* Cd4SeTe3 [Cc]: PET-OMat-S (machine-learned potential) volume 35 Å³/atom
* BiFeO3 [P4mm], +1% biaxial strain in the (001) plane: rev-vdW-DF2 volume 13 Å³/atom; vs measured: unstrained BiFeO3 (R3c): volume 12.47 Å³/atom (295 K, diffraction)
* Li2CO3 [C2/m]: DFT-r2SCAN volume 9 Å³/atom; vs measured: Li2CO3 (C2/c): volume 9.74 Å³/atom (diffraction)
* Sn2Hf2S7Te [Cm]: PET-OMAD-S (machine-learned potential) volume 24 Å³/atom
* NbRuSr2O6 [I4/m], (001) in-plane biaxial strain of +1.5%: PBEsol+D3(BJ)-ATM volume 12 Å³/atom
* Ga2CaC2 [P2/m]: DFT-r2SCAN volume 15 Å³/atom
* Ba3ZrTi2O9 [Cmm2], +0.8% biaxial strain in the (100) plane: PET-OMat-S (machine-learned potential) volume 14 Å³/atom
* CsCl-type RuSi [Pm-3m], -1% biaxial strain in the (001) plane: optB88-vdW volume 13 Å³/atom
* Ag3Sb [Pmm2]: PET-MAD-S 1.6 (machine-learned potential) volume 20 Å³/atom; vs measured: volume 18.93 Å³/atom (diffraction)
* PbSi3C2Ge2 [P3m1]: rev-vdW-DF2 volume 17 Å³/atom
* HgCuAgI4 [P222], (100) in-plane biaxial strain of +0.8%: DFT-PBE volume 38 Å³/atom
* ZnCdS2 [P-4m2]: Stillinger-Weber (force field) volume 22 Å³/atom
* CuSnO2 [P4mm]: rev-vdW-DF2 volume 16 Å³/atom
* In5NAs4 [R3m]: DFT (LDA) volume 25 Å³/atom
* GaInTe2 [I222], (100) in-plane biaxial strain of -1%: DFT-PBE volume 30 Å³/atom
* AuCuSn2 [P-3m1]: DFT-PBE volume 22 Å³/atom
* Ru4Ni3 [C2/m]: DFT-PBE volume 13 Å³/atom
* Au2Hf [I4/mmm]: SevenNet-0 (machine-learned potential) volume 19 Å³/atom
* Ti2W2SeTe7 [P3m1]: rev-vdW-DF2 volume 26 Å³/atom
* NbTaSc2O8 [P2], -2.25% axial strain in the [001] direction: DFT-PBEsol volume 11 Å³/atom
* fcc indium: DFT-PBE volume 27 Å³/atom; vs measured: In (I4/mmm): volume 26.02 Å³/atom (diffraction)
* MgCdZnO3 [Imm2], -3% uniaxial strain along [100]: MACE-MPA-0 (machine-learned potential) volume 14 Å³/atom
* Cd2SrAs2 [P-3m1]: DFT-r2SCAN volume 26 Å³/atom
* PbMgSSe [R3m]: DFT-PBEsol volume 29 Å³/atom
* GeSiO4 [P312]: DFT-PBEsol volume 17 Å³/atom
* BiSnSbSe4 [R3m], -2% axial strain in the [0001] direction: DFT-r2SCAN volume 27 Å³/atom
* HgCdSe2 [P3m1]: DFT-PBEsol volume 29 Å³/atom
* ZrHf3O8 [P4/mmm]: DFT-PBEsol volume 11 Å³/atom
* TaScBa2O6 [Pmm2]: MACE-MPA-0 (machine-learned potential) volume 15 Å³/atom
* Zr4AlN3 [P63/mmc]: PET-MAD-S 1.6 (machine-learned potential) volume 14 Å³/atom
* orthorhombic zinc silicon nitride, pressurized to 5 GPa: DFT (LDA) volume 10 Å³/atom
* HgZn [P4/mmm]: PET-MAD-S 1.6 (machine-learned potential) volume 19 Å³/atom